1. NbTa4GeB2 in I4/mcm: r2SCAN volume per atom 14.2 Å³ per atom
2. Zn3Sc4Ge in R-3m: r2SCAN volume per atom 18.4 Å³ per atom
3. K2P in R-3m: r²SCAN+rVV10 volume per atom 30.4 Å³ per atom
4. BiCa2H in P4/nmm: r2SCAN volume per atom 23.8 Å³ per atom
5. TaZr2ScO in P4/mmm: r2SCAN volume per atom 17.6 Å³ per atom
6. Ca2US4 in Pbam: r2SCAN volume per atom 24.5 Å³ per atom
7. Ba2H2BrCl in P4mm: r2SCAN volume per atom 24.5 Å³ per atom
8. Rb2ZnCl4 in Pnma: r²SCAN+rVV10 volume per atom 29.2 Å³ per atom; vs experimental value: volume = 30.66 Å³/atom (diffraction)
9. GaRuZrSc in P4mm: r2SCAN volume per atom 17.8 Å³ per atom
10. Np3AcTl4O12 in C2/m: r²SCAN+U volume per atom 17.0 Å³ per atom
11. PaLaLi2Te4 in P2/m: r²SCAN+rVV10 volume per atom 30.1 Å³ per atom
12. Al2Zn2Ti3 in Cmmm: r2SCAN volume per atom 15.5 Å³ per atom
13. C9H8N2S in P43: r²SCAN+rVV10 volume per atom 9.9 Å³ per atom
14. Ba3Cr2NbO9 in P-3m1: r²SCAN+U volume per atom 12.7 Å³ per atom
15. LaPu2O6 in Immm: r2SCAN volume per atom 13.5 Å³ per atom
16. Tm2HoCs3Se6 in C2/m: r²SCAN+rVV10 volume per atom 31.1 Å³ per atom
17. TiMnS4 in P2/m: r²SCAN+rVV10 volume per atom 19.2 Å³ per atom
18. Tl2NaCs3F9 in P-3m1: r2SCAN volume per atom 19.0 Å³ per atom
19. Ca2Ni5Ga4 in Fmmm: r2SCAN volume per atom 16.0 Å³ per atom
20. AgFe2GaTe4 in I-42m: r²SCAN+rVV10 volume per atom 28.7 Å³ per atom
21. TaNb3Ru6 in P21/m: r2SCAN volume per atom 15.4 Å³ per atom
22. PdTiSe2 in P21/c: r²SCAN+rVV10 volume per atom 21.6 Å³ per atom
23. Al13Ca7 in P-3m1: r2SCAN volume per atom 22.1 Å³ per atom
24. PtNiMo3N in P213: r2SCAN volume per atom 12.7 Å³ per atom